DFT results

DFT-PBE predicts that Bi at the W position (Bi_W) in NbWCN (space group Pmm2) (with 25% bismuth) has a unit-cell parameter a of 2.938 Å, a b lattice parameter of 3.027 Å, a unit-cell parameter c of 5.166 Å, a mean dopant-site bond length (CN = 6) of 2.434 Å and an atomic volume change ΔΩ/Ω_0 of 6.342 %. DFT-PBE predicts that Cu substituting for Pt (next to 3 Ni and 9 Pt) in Co3Pt3Ni2 (space group R3m) (16.7% Cu) has a unit-cell parameter a of 2.655 Å, a unit-cell parameter c of 50.44 Å, a mean dopant-site bond length (CN = 12) of 2.635 Å and an atomic volume change ΔΩ/Ω_0 of -1.852 %. DFT-PBE predicts that CuPt-ordered In2PAs (space group R3m) has a unit-cell parameter a of 4.284 Å and a unit-cell parameter c of 21.00 Å. DFT-PBEsol predicts that ZrWSi4 (space group F222) has a unit-cell parameter a of 4.806 Å, a b lattice parameter of 8.441 Å, a unit-cell parameter c of 8.672 Å, a mass density of 7.314 g/cm3, an average nearest-neighbor distance ⟨d_NN⟩ of 2.551 Å and a mean Zr–neighbor distance (14 nearest neighbors) of 2.874 Å. DFT-PBEsol predicts that orthorhombic tridymite (silicon(IV) oxide) (space group C2221) has a unit-cell parameter a of 4.982 Å, a b lattice parameter of 8.839 Å and a unit-cell parameter c of 8.313 Å. As measured, it has a = 5.034, b = 8.755, c = 8.212 Å (diffraction, on the paper's own axes). DFT-PBEsol predicts that Co4GeSi3 (space group R3) has a unit-cell parameter a of 6.271 Å and a unit-cell parameter c of 7.732 Å. PBE+D3(BJ) gives ZrSSe (space group P-6m2) a unit-cell parameter a of 3.594 Å and a unit-cell parameter c of 12.20 Å. r²SCAN+D3(BJ) predicts that Se at the Te position (Se_Te) (3-fold site) in tellurantimony (diantimony tritelluride) (1/21 substitution) has a unit-cell parameter a of 4.268 Å, a mean dopant-site bond length (CN = 3) of 2.812 Å and an atomic volume change ΔΩ/Ω_0 of -0.799 %. DFT-PBEsol gives Fe at the Al position (Fe_Al) in InAlPAs (space group P3m1) (1/9 substitution) a unit-cell parameter a of 4.048 Å, a unit-cell parameter c of 6.726 Å, a mean dopant-site bond length (CN = 4) of 2.363 Å and an atomic volume change ΔΩ/Ω_0 of -0.801 %. DFT-PBE gives InGa2As2Bi (space group P3m1) a unit-cell parameter a of 4.273 Å and a unit-cell parameter c of 10.94 Å. DFT-PBEsol predicts that Al at the In position (Al_In) in Zr2InC MAX phase (with 25% aluminum) has a unit-cell parameter a of 3.321 Å, a unit-cell parameter c of 14.82 Å, a mean dopant-site bond length (CN = 12) of 3.180 Å and an atomic volume change ΔΩ/Ω_0 of -1.313 %. rev-vdW-DF2 predicts that Bi at the Te position (Bi_Te) (site 3 of 3) in TaMoSTe3 (space group P3m1) (with 8.33% bismuth) has a unit-cell parameter a of 3.497 Å, a unit-cell parameter c of 13.70 Å, a mean dopant-site bond length (CN = 3) of 2.901 Å and an atomic volume change ΔΩ/Ω_0 of -0.206 %. DFT (LDA) predicts that rock salt strontium monosulfide (space group Fm-3m) has a unit-cell parameter a of 5.910 Å, a mass density of 3.852 g/cm3, an average nearest-neighbor distance ⟨d_NN⟩ of 2.955 Å and a minimum interatomic distance of 2.955 Å. When SrS (Fm-3m) is measured, a = 6.02 Å (cubic) and the density is 3.643 g/cm³. PBE+D3(BJ) predicts that S at the Se position (S_Se) (next to 3 Sn) in ZrSn3Se8 (space group P-3m1) (1/24 substitution) has a unit-cell parameter a of 7.618 Å, a unit-cell parameter c of 6.002 Å, a mean dopant-site bond length (CN = 3) of 2.593 Å and an atomic volume change ΔΩ/Ω_0 of -0.427 %. DFT-PBEsol gives S at the Br position (S_Br) in YBi2O4Br (space group P4/mmm) (1/4 substitution) a unit-cell parameter a of 3.851 Å, a unit-cell parameter c of 8.956 Å, a mean dopant-site bond length (CN = 20) of 3.578 Å and an atomic volume change ΔΩ/Ω_0 of -2.171 %. DFT-PBEsol gives KFeSe2 (space group C2/c) a unit-cell parameter a of 7.116 Å, a b lattice parameter of 11.52 Å and a unit-cell parameter c of 5.423 Å. DFT-PBE gives zinc-blende GaSb (space group F-43m) a unit-cell parameter a of 6.216 Å, a mass density of 5.295 g/cm3, an average nearest-neighbor distance ⟨d_NN⟩ of 2.692 Å and a mean Sb–neighbor distance (4 nearest neighbors) of 2.692 Å. Experiment gives GaSb (F-43m) a = 6.095 Å (298 K) and a density of 5.6137 g/cm³ (single crystal, 298 K). DFT-PBEsol predicts that GaAlAs2 (space group P2/m) has a unit-cell parameter a of 6.967 Å, a b lattice parameter of 4.028 Å and a unit-cell parameter c of 7.106 Å. PBE+D3(BJ) predicts that N at the O position (N_O) (next to 4 Pb) in PbSnO2 (space group P4/nmm) (25% N doping, +1.6% biaxial strain in the (001) plane) has a unit-cell parameter a of 3.994 Å, a unit-cell parameter c of 9.566 Å, a mean dopant-site bond length (CN = 4) of 2.301 Å and an atomic volume change ΔΩ/Ω_0 of -0.988 %. DFT-PBEsol predicts that NaScHgCd (space group P4mm) has a unit-cell parameter a of 3.474 Å, a unit-cell parameter c of 7.467 Å, a mass density of 7.021 g/cm3, an average nearest-neighbor distance ⟨d_NN⟩ of 3.023 Å and a minimum interatomic distance of 2.946 Å. DFT-PBEsol predicts that Ti2TaNbRu4 (space group P4/mmm) has a unit-cell parameter a of 4.375 Å and a unit-cell parameter c of 6.197 Å. PBE+D3(BJ) predicts that 2H-tungsten(IV) sulfide (ε_biaxial = +2.4%, strain plane (0001)) has a unit-cell parameter a of 3.229 Å and a unit-cell parameter c of 12.05 Å. In the lab, unstrained WS2 (2H, P63/mmc) shows a = 3.154 Å. DFT-PBE predicts that Al4P2AsSb (space group P1) has a unit-cell parameter a of 4.058 Å, a b lattice parameter of 7.026 Å and a unit-cell parameter c of 7.037 Å. DFT-PBE predicts that TaWMo2P4 (space group Cm) has a unit-cell parameter a of 8.600 Å, a b lattice parameter of 3.256 Å and a unit-cell parameter c of 8.597 Å.